cubic cesium tin(IV) bromide was studied in revPBE, where its me* equals 0.68 m₀.
Within LDA, cubic BAs (F-43m) (at 3 GPa) is found to have an orientationally averaged effective hole mass (harmonic average) of 0.235 m₀.
Sn3Si (P-4m2, No. 115) (uniaxially strained by +0.8% along [110]) was studied in MS2, where its energy difference ΔE with respect to the unstrained lattice equals 0.349 meV atom⁻¹ and its uniaxial stress (tension positive) equals 0.453 GPa.
Within GGA-PBE, AlB2-type vanadium diboride (P6/mmm, No. 191) (uniaxially strained by +1.6% along [1-100]) (remark: without LO-TO splitting) is found to have a highest-frequency Γ mode without LO–TO splitting of 911 1/cm.
Nb2AsP (Cm, No. 8) was studied in LAK, where its calculated band-gap energy equals 0.0 eV.
Within GGA-PBEsol, layered α-lithium metaaluminate (+2.4% biaxial strain parallel to (0001)) is found to have a lowest ω_opt(Γ) (< 0 if imaginary) of 232.7 1/cm and an average ε∞ of 3.157.
Ge2As2Te5 (P-3m1, No. 164) (uniaxially strained by -0.75% along [11-20]) was studied in HSE06@PBE, where its calculated direct band gap equals 0.555 eV.
Within GGA-PBE, Al2GaNP2 (P3m1, No. 156) (under 4.5 GPa) (remark: without LO-TO splitting) is found to have a highest-frequency Γ mode without LO–TO splitting of 693 1/cm.
Within GGA-PBE, LiIr6P4 (P-6m2, No. 187) is found to have a mean density of states in a window of roughly ±0.4 eV centred on EF of 0.404 states/eV per atom.
Ba4Hf2ZrTiO12 (I4mm, No. 107) (uniaxially strained by -1.5% along [100]) was studied in revPBE (remark: doubtful), where its orientationally averaged effective hole mass (harmonic average) equals 1.285 m₀.
Within LDA, PbBrI (P3m1) (+0.8% biaxial strain in the (0001) plane) is found to have a calculated direct band gap of 2.053 eV.
Cu3Au-type Pt3Sn (-2.25% equibiaxial strain in (110), other strain components zero) was studied in GGA-PBEsol, where its lowest ω_opt(Γ) (< 0 if imaginary) equals 98.51 1/cm.
SnZnSSe (P-6m2) was studied in optB88-vdW, where its atomic volume equals 31 Å3/atom.
SiGe (P-3m1, No. 164) (+1.5% biaxial strain parallel to (0001)) was studied in GGA-PBE, where its lowest ω_opt(Γ) (< 0 if imaginary) equals 48.51 1/cm.
Within GGA-PBE, scandium orthoaluminate (R3, No. 146) (remark: doubtful) is found to have a me* of 2.34 m₀.
Within GGA-PBEsol, PdNiGe2 (Pmc21) (-2.25% uniaxial strain along [010], other dimensions held) is found to have a mean nearest-neighbour distance of 2.380 Å, a minimum first-shell distance around Ge of 2.355 Å and a distance from Ge to its farthest first-shell neighbor of 2.859 Å.
rutile (titania) (under 6 GPa) was studied in GGA-PBEsol (remark: doubtful), where its me* equals 0.80 m₀. Experiment gives TiO2 (anatase, I41/amd) at ambient pressure an electron mass of 1 m_e (single crystal).
LaYGeI2 (R3m) (+3% biaxial strain in the (0001) plane, other dimensions held) was studied in PBE+D3(BJ), where its mean nearest-neighbour distance equals 3.097 Å, its minimum first-shell distance around La equals 3.049 Å and its distance from La to its farthest first-shell neighbor equals 3.297 Å.
Within revTPSS, GaAlAs2 (Pmn21, No. 31) is found to have an atomic volume of 23 Å3/atom.
Within GLLB-SC, Sn3Pb3SeS2Te3 (Cm, No. 8) is found to have a me* of 0.17 m₀.
Within PET-OMat-S (machine-learned potential), rock-salt InP (Fm-3m) is found to have an atomic volume of 21 Å3/atom. In experiments on InP (F-43m), the volume is 25.41 Å³/atom (diffraction).
Within r²SCAN, CsRbZrCl6 (F-43m, No. 216) (uniaxially strained by +1.6% along [110]) is found to have a calculated direct band gap of 4.164 eV.
Sc4O3S3 (P2/m, No. 10) was studied in GGA-PBEsol, where its atomic volume equals 15 Å3/atom.
Sr2TiIrO6 (I4/m) was studied in GGA-PBEsol, where its mean density of states in a window of roughly ±0.2 eV centred on EF equals 0.429 states/eV per atom, its Hill shear modulus equals 88.80 GPa, its Young's modulus (Voigt–Reuss–Hill average) equals 230.8 GPa, its polycrystalline Poisson's ratio ν (Hill average) equals 0.299, its polycrystalline longitudinal elastic wave velocity vl equals 6.624 km s⁻¹ and its vt (polycrystal) equals 3.543 km s⁻¹.
Within PET-OMat-S (machine-learned potential), SnGe3O8 (P2, No. 3) (uniaxially strained by +1% along [001]) is found to have an atomic volume of 10 Å3/atom.
Within GGA-PBE, a two-dimensional crystal of platinum(IV) sulfide (using the PtSe2 cell parameters) is found to have an electron affinity of 4.8 eV.
Within GGA-PBE, CsRb (P4/mmm) (-3.6% biaxial strain in the (001) plane) (remark: doubtful) is found to have a unit-cell parameter a of 5.463 Å, a unit-cell edge length c of 6.941 Å, a density ρ of 1.750 g cm⁻³, a mean nearest-neighbour distance of 5.193 Å, a minimum first-shell distance around Cs of 5.193 Å and a distance from Cs to its farthest first-shell neighbor of 5.463 Å.
Within GGA-PBEsol, LiAgTa2O6 (R32, No. 155) (+3% biaxial strain parallel to (0001)) is found to have an atomic volume of 12 Å3/atom.
Within GGA-PBEsol, Li6BiSbO8 (P2) is found to have a calculated band-gap energy of 2.0 eV.
Within PBE+D3(BJ), W4Se7Te (P3m1) (-3.6% biaxial strain in the (0001) plane, other dimensions held) is found to have an energy difference ΔE with respect to the unstrained lattice of 41.24 meV atom⁻¹ and a mean in-plane stress (negative in compression) of -9.781 GPa.
Within HSE06@PBE, BaCaZr2O6 (Cmcm, No. 63) is found to have a calculated band-gap energy of 5.3 eV.
wurtzite magnesia (P63mc, No. 186) (+2.25% biaxial strain parallel to (0001)) was studied in GGA-PBEsol (remark: doubtful: it relaxed to a cell whose proportions differ from the given one's by over 8%; without LO-TO splitting), where its highest-frequency Γ mode without LO–TO splitting equals 591 1/cm. Experiment gives unstrained MgO (rocksalt, Fm-3m) a highest zone-centre phonon of 401 cm⁻¹ (powder, IR absorption).